Crystal, Space group, Method, Remark, Result, expt.
rutile MgF₂, -, vdW-DF3-opt2, without LO-TO splitting, highest zone-center phonon 503 cm-1, "highest zone-centre phonon 511.2 cm⁻¹ (rutile, single crystal, 300 K, Raman spectroscopy)"
RbCaF3, Pm-3m, AM05, -, computed least direct gap 6.74 eV, "band gap 10.8 eV (perovskite, impurity luminescence excitation spectrum)"